First-principles data

GGA-PBEsol run on monoclinic AlNbO4 (C2/m) finished: calculated band gap = 3.6 eV
r2SCAN+D3(BJ) run on SnSiO4 (Cmmm), neutral O interstitial, 24-atom cell, from the pure elements (remark: doubtful: it includes the strain energy of another functional's geometry) finished: formation energy = 1.8 eV
GGA-PBEsol run on In₅AlN₆ (indium aluminum nitride) (P3m1), neutral vacant In site (VIn) (site 3 of 5), 36-site supercell finished: mean outward shift of the defect site's first shell of neighbours = 0.144 Å, largest shift of a host atom = 0.167 Å
PBE0@PBE run on Sn2GeSiO8 (Cmmm) finished: calculated widest gap near the Fermi level = 3.627 eV, calculated gap between filled and empty levels = 3.627 eV
r2SCAN+D3(BJ) run on TiNbGe₄ (titanium niobium germanide) (Amm2) finished: density of states within about 0.4 eV of the Fermi level = 0.469 states/eV per atom
MACE-MPA-0 (machine-learned potential) run on HfZrCN (R3m), neutral N interstitial, 28-atom cell, from the pure elements finished: formation energy = 2.1 eV
LDA run on rocksalt lithium bromide(001) (Fm3̄m), 13.5-Å-thick slab finished: surface energy = 0.2 J/m²
LDA run on rhombohedral antimony triselenide (R3̄m), free-standing 2D crystal, 2L finished: ionization energy = 5.4 eV; vs measured: Sb2Se3 (orthorhombic, Pbnm setting, Pnma): ionisation energy 5.13 eV ((100) face, XPS valence band edge and secondary electron cut-off)
GGA-PBEsol run on Zn6S2Se3Te (P3m1), neutral Zn vacancy (site 5 of 6), 36-atom cell finished: mean outward shift of the defect site's first shell of neighbours = -0.243 Å, largest shift of a host atom = 0.290 Å
GGA-PBE run on PtZnSn2 (P-3m1) finished: density of states within about 0.2 eV of the Fermi level = 0.413 states/eV per atom, mean Fermi velocity = 8.686 10⁵ m/s, shear modulus (Hill average) = 21.06 GPa, Young's modulus (Hill average) = 57.51 GPa, elastic constant C11 = 91.64 GPa, elastic constant C12 = 67.48 GPa
HSE06@PBE run on ordered Ga₀.₅Al₀.₅N(112̄0) (P3m1), 4.7-Å-thick slab finished: electron affinity = 3.5 eV
LDA run on 1T-TiSe2 (P-3m1), S substituting for Se, 1 in 18 finished: density of states within about 0.4 eV of the Fermi level = 0.334 states/eV per atom